PdCo₂Ni (space group P2₁/m), (100) plane strained biaxially by -1%
functional: PBEsol
density of states within about 0.2 eV of the Fermi energy: 0.944 states/eV per atom
spin polarization near the Fermi level: -66.29 %
highest spin magnetic moment among all atomic sites: 1.729 Bohr magnetons
strain energy: 3.039 meV atom⁻¹
mean biaxial stress (tension positive): -4.065 GPa

ordered Sr₀.₅Ca₀.₅TaO₃ (space group I4̄2m), (110) plane strained biaxially by -1.5%
functional: LDA
density of states within about 0.2 eV of the Fermi energy: 0.249 states/eV per atom

CoAgAlSb (space group Pmn2₁)
functional: r2SCAN+rVV10
density of states within about 0.2 eV of the Fermi energy: 0.522 states/eV per atom

CuSnAl2S5 (space group P3m1)
functional: LDA
density of states within about 0.2 eV of the Fermi energy: 0.314 states/eV per atom

FeB (iron monoboride) (space group Cmcm)
functional: PBEsol
density of states within about 0.2 eV of the Fermi energy: 0.797 states/eV per atom
average Fermi velocity: 2.541 10⁵ m/s
spin polarization near the Fermi level: -54.49 %
highest spin magnetic moment among all atomic sites: 1.204 Bohr magnetons
lab value: FeB (Pnma): ordered moment = 1.1 μB (for Fe, 4 K, magnetisation)

SnMoS₄ (space group P3m1), cell parameters taken from SnMoSe₄
functional: PBEsol
remark: doubtful
density of states within about 0.2 eV of the Fermi energy: 0.363 states/eV per atom

TaNbCN (space group Pm), +2% biaxial strain in the (001) plane, other dimensions held
functional: r2SCAN
density of states within about 0.2 eV of the Fermi energy: 0.550 states/eV per atom

WReS₄ (space group P6̄m2), P = 1 GPa
functional: LDA
density of states within about 0.2 eV of the Fermi energy: 0.514 states/eV per atom
highest spin magnetic moment among all atomic sites: 0.000 Bohr magnetons

ThPd₂Ge₂ (space group I4/mmm)
functional: r2SCAN+SOC
density of states within about 0.2 eV of the Fermi energy: 0.415 states/eV per atom

PbIrPAs (space group P3m1)
functional: LDA
density of states within about 0.2 eV of the Fermi energy: 0.415 states/eV per atom
average Fermi velocity: 6.567 10⁵ m/s

SrBiNO₂ (space group I4/mcm), P = 2.5 GPa
functional: PBEsol
remark: doubtful
density of states within about 0.2 eV of the Fermi energy: 0.349 states/eV per atom

TlCu₄Se₃ (space group P4/mmm)
functional: SCAN
density of states within about 0.2 eV of the Fermi energy: 0.325 states/eV per atom

Pt₂Si₃ (space group P6₃/mmc), (0001) plane strained biaxially by +0.8%
functional: PBE
density of states within about 0.2 eV of the Fermi energy: 0.312 states/eV per atom
strain energy: 2.006 meV atom⁻¹
mean biaxial stress (tension positive): 2.469 GPa

HfN (space group Fm-3m), on the lattice of NbN
functional: WC
density of states within about 0.2 eV of the Fermi energy: 0.274 states/eV per atom

Cs2AuF4 (space group I4/mmm), +2.4% biaxial strain in the (001) plane
functional: PBEsol
density of states within about 0.2 eV of the Fermi energy: 0.318 states/eV per atom
strain energy: 2.539 meV atom⁻¹
mean biaxial stress (tension positive): 1.161 GPa

Ba₂FeVO₆ (space group Pmm2)
functional: PBEsol
density of states within about 0.2 eV of the Fermi energy: 0.281 states/eV per atom
spin polarization near the Fermi level: -38.29 %
highest spin magnetic moment among all atomic sites: 3.197 Bohr magnetons